WSF4 (Pca21): theory against experiment

Volume
- calculated, r²SCAN+rVV10: 17.25 Å³/atom
- calculated, r²SCAN+U+rVV10: 17.28 Å³/atom
- lab: 18.40 Å³/atom (diffraction)